First-principles data

formula, symmetry, case, method, remark, result, lab value
(11-21) TaFeB surface, No. 189, -, DFT (r2SCAN), -, r²SCAN adsorption energy of H -1.128 eV, -
As2Te, No. 164, -, r2SCAN+D4, -, volume per atom 25 Å^3/atom, -
(001) Ta5Ga3 surface, No. 140, -, DFT (r2SCAN), -, specific surface energy 2.4 J/m², -
LiTaO2, No. 194, -, r2SCAN+U, -, calculated density 9.63 g/cc; decomposition energy (negative if stable) -28 meV atom⁻¹, -
Cs3OI, No. 221, -, r2SCAN+rVV10, -, calculated density 4.62 g/cc; cohesive energy 2.76 eV per atom, -
(113) PrHfPd6 surface, No. 123, -, DFT (r2SCAN), -, specific surface energy 1.6 J/m², -
Ti2Si3, Pmmn, -, DFT (r2SCAN), -, volume per atom 14 Å^3/atom, -
(11-20) V2Cu3Sb4 surface, No. 194, slab: large, RPBE, -, E_ads of H2O (RPBE) -0.31 eV; E_ads of NH3 (RPBE) -0.69 eV; RPBE adsorption energy difference (H2O minus NH3) 0.38 eV, -
Mg2CdTe3, No. 9, -, "the study of doping limits (r2SCAN, against HSE06's band edges)", -, E_C − E_F at the n-type doping limit 0.087 eV; p-type pinning level E_pin − E_VBM 0.16 eV, -
CeGeSi, No. 109, -, DFT (r2SCAN), the magnetic order is undecided, magnetic moment per atom 0.0 Bohr magnetons per atom, -
(110) UPt8 surface, No. 139, -, r2SCAN+rVV10, -, electron work function 5.4 eV, -
(01-12) Co4AlSi3 surface, No. 146, -, DFT (r2SCAN), -, specific surface energy 2.2 J/m², -
In2Ti5N3, No. 166, -, DFT (r2SCAN), -, G 107 GPa; tensile modulus 265 GPa, -
(10-1) TaNi2Te3 surface, No. 11, non-spin-polarized, r2SCAN+rVV10, -, specific surface energy 0.2 J/m², -
CaMgSiO4 olivine, -, -, hybrid DFT (HSE06), -, volume per atom 12 Å^3/atom, volume 12.20 Å³/atom (diffraction)
FeSbSe, No. 14, "temperature: 300, doping: 20", r2SCAN's bands with HSE06's correction to the gap (with spin-orbit coupling), -, computed E_g with SOC (negative values indicate band overlap) 1.18 eV, -
ordered In0.5Al0.5P, No. 122, -, a search for surface states (r2SCAN), may differ on a face or cut of like energy, computed in-gap extent of unoccupied surface states below the bulk CBM 0.32 eV; computed extent of occupied surface states into the band gap 0.00 eV; computed part of the energy gap E_g taken up by surface states 0.32 eV, -
CaVSiO5, P21/c, -, hybrid DFT (HSE06), -, computed direct band gap 2.89 eV; calculated density 3.65 g/cc; decomposition energy (negative if stable) 5 meV atom⁻¹, -
(011) Hf3MnN surface, No. 63, -, DFT (r2SCAN), -, electron work function 3.8 eV, -
Li4OBr2, No. 139, -, DFT (r2SCAN), -, volume per atom 15 Å^3/atom, -
Al2SeO6, No. 58, -, hybrid DFT (HSE06), -, computed E_gap 4.8 eV, -
stannite-type Cu2HgGeTe4, -, -, DFT (r2SCAN), -, volume per atom 29 Å^3/atom, -
Bi2Sn2Se5, No. 164, -, r2SCAN+rVV10, -, calculated density 6.90 g/cc; decomposition energy (negative if stable) 18 meV atom⁻¹; cohesive energy 3.28 eV per atom, Bi2Sn2Se5 (orthorhombic): density 6.7046 g/cm³ (calculated from X-ray cell)
CaPtZn2, Pnma, "neutral Ca vacancy, Ca-rich", DFT (r2SCAN), -, formation energy 2.4 eV, -